Ag2Li7N3 in R-3m
functional: HSE
calculated band-gap energy: 1.52 eV

cotunnite HfO2 in Pnma, -2.25% biaxial strain in the (100) plane, other dimensions held
functional: r²SCAN
calculated minimum vertical band gap: 3.787 eV
experimental value: unstrained HfO2 (phase not stated): smallest direct gap 5.9 eV

Fe2SrP2 in I4/mmm
functional: GGA-PBEsol
N(E) within ~0.2 eV of EF: 0.474 states/eV per atom
orientationally averaged unscreened plasma frequency: 3.337 eV
bare in-plane plasma frequency ωp,ab: 3.425 eV
c-axis unscreened plasma energy: 3.155 eV
direction-averaged resistivity scaling figure of merit (ρ0λ): 18.12 10⁻¹⁶ Ω m²
basal-plane ρλ: 17.57 10⁻¹⁶ Ω m²

MoSSe, 2D slab
functional: LDA
remark: doubtful
E_vac − E_CBM: 3.79 eV

SbBN2 in P3m1
functional: MACE-MPA-0 (machine-learned potential)
remark: doubtful: it includes the strain energy of another functional's geometry
heat of formation: 0.39 eV per atom

TaNbTiN3 in Amm2
functional: SevenNet-0 (machine-learned potential)
compression modulus: 312 GPa

TaPb2ScO6 in Amm2, -1% (001) biaxial strain
functional: PET-OMat-S (machine-learned potential)
E_strained − E_unstrained: 2.228 meV atom⁻¹
mean in-plane stress σ∥ (positive = tensile): -2.547 GPa

VPtRb3O4 in Cmcm
functional: PBE+U
mean atomic volume: 20.3 Å³ per atom

ordered Si0.5Ge0.5 in Cm, uniaxial strain ∥ [100]: -3%
functional: GGA-PBEsol
longest Ge bond length in the first coordination shell: 2.458 angstrom
mean transverse normal strain: 0.702 %

LuYO3 in P3m1
functional: HSE06@PBE
calculated minimum vertical band gap: 6.268 eV

Ni6FeMn in P4/mmm, uniaxial strain ∥ [001]: +3.6%
functional: GGA-PBE
lattice parameter a: 4.968 angstrom
c: 3.690 angstrom
density ρ: 8.442 g/cm³
mean nearest-neighbour (NN) spacing: 2.473 angstrom
d_min(Fe–first shell): 2.484 angstrom
longest Fe bond length in the first coordination shell: 2.537 angstrom

MoZrP2 in Imm2
functional: PBE+rVV10L
N(E) within ~0.2 eV of EF: 0.282 states/eV per atom
mean carrier speed at the Fermi energy: 2.606 10⁵ m/s

CuAu-ordered Ga2AsP in P-4m2, -4.5% biaxial strain in the (001) plane
functional: GGA-PBEsol
direction-averaged hole mass mh (harmonic mean): 0.155 m_e
E_strained − E_unstrained: 38.78 meV atom⁻¹
mean in-plane stress σ∥ (positive = tensile): -6.740 GPa

ReW3Se2Te6 in Pm
functional: r2SCAN+D3(BJ)
mean Re-site bond distance (CN = 8): 2.728 angstrom

HfWN2 in Ama2
functional: RPBE
remark: doubtful: it includes the strain energy of another functional's geometry
configurational energy relative to the ordered P-6m2 structure containing 25% unlike pairs: -77.47 meV atom⁻¹

Ga3P2As in P3m1
functional: PBE+D3
CBM effective mass: 0.07 m_e

CuPtLi in Imma
functional: SevenNet-0 (machine-learned potential)
polycrystalline shear modulus in the Voigt-Reuss-Hill approximation: 39.03 GPa
VRH-averaged elastic modulus E: 104.7 GPa
VRH Poisson's ratio: 0.342
longitudinal sound speed in the polycrystalline material: 4.117 km/s
transverse elastic wave velocity in the polycrystal: 2.020 km/s
θD^el: 271.7 K

Sn2Ni3Pt3 in P-4m2, keeping the Pt3Ni3Pb2 lattice
functional: GGA-PBEsol
mean nearest-neighbour (NN) spacing: 2.737 angstrom
mean Sn-site bond distance (CN = 12): 2.775 angstrom

Ag2NaPS4 in P-42_1m
functional: GGA-PBE
remark: doubtful: it includes the strain energy of another functional's geometry
relative energy vs. I-42m ordering: 44.04 meV atom⁻¹

TaMoIrCo5 in Amm2, +1% biaxial strain in the (001) plane
functional: GGA-PBE
N(E) within ~0.2 eV of EF: 0.804 states/eV per atom
degree of spin polarisation around EF: 8.47 %
largest local magnetic moment (spin contribution): 0.718 μ_B
E_strained − E_unstrained: 3.405 meV atom⁻¹
mean in-plane stress σ∥ (positive = tensile): 4.695 GPa

Bi4S3Te3 in Immm, at 2 GPa
functional: r2SCAN+rVV10
calculated band-gap energy: 0.00 eV
experimental value: Bi2Te1.5S1.5 (alloy, R-3m) at ambient pressure: band gap 0.2 eV (ARPES at 10-80 K)

SbNbTe4 in P-6m2, at 1 GPa
functional: optB88-vdW
N(E) within ~0.2 eV of EF: 0.857 states/eV per atom

PtZrSe4 in P2_1/m
functional: LDA
remark: doubtful: the gap is so narrow that the bands may be inverted
direction-averaged hole mass mh (harmonic mean): 0.531 m_e

CoPdGe2 in P21, -1% biaxial strain in the (001) plane
functional: GGA-PBE
calculated band-gap energy: 0.00 eV

NbWSe4 in P-6m2
functional: rVV10
heat of formation: -0.62 eV per atom

VMnSi2 in P2_1
functional: GGA-PBEsol
N(E) within ~0.2 eV of EF: 0.799 states/eV per atom
degree of spin polarisation around EF: 2.24 %
largest local magnetic moment (spin contribution): 0.692 μ_B

TaTi2LaO8 in I-4m2
functional: SevenNet-l3i5 (machine-learned potential)
remark: without LO-TO splitting
maximum zone-center phonon frequency (no LO-TO splitting): 845 cm-1

PdNi3Ge4 in Pm
functional: PW91
remark: doubtful: it includes the strain energy of another functional's geometry
heat of formation: -0.31 eV per atom

hcp aluminum in P6_3/mmc, ε_biax = +1% in the (0001) plane, all other strains zero
functional: GGA-PBE
N(E) within ~0.2 eV of EF: 0.427 states/eV per atom
mean carrier speed at the Fermi energy: 14.68 10⁵ m/s
E_strained − E_unstrained: 2.073 meV atom⁻¹
mean in-plane stress σ∥ (positive = tensile): 1.772 GPa

Al2B2N3As in Pmm2
functional: PBE+D3(BJ)
density ρ: 3.004 g/cm³
mean nearest-neighbour (NN) spacing: 1.689 angstrom
lattice parameter a: 3.018 angstrom
b: 6.641 angstrom
c: 5.309 angstrom
mean As-site bond distance (CN = 3): 1.946 angstrom

tungsten trisulfide (WS3) in P4/nmm
functional: PET-OMAD-S (machine-learned potential)
remark: doubtful: it relaxed to a cell whose proportions differ from the given one's by over 8%
lowest zone-center optical phonon frequency (negative if imaginary): -98.83 cm-1

ZnCdSiO4 in Imma
functional: MACE-MPA-0 (machine-learned potential)
mean atomic volume: 11.2 Å³ per atom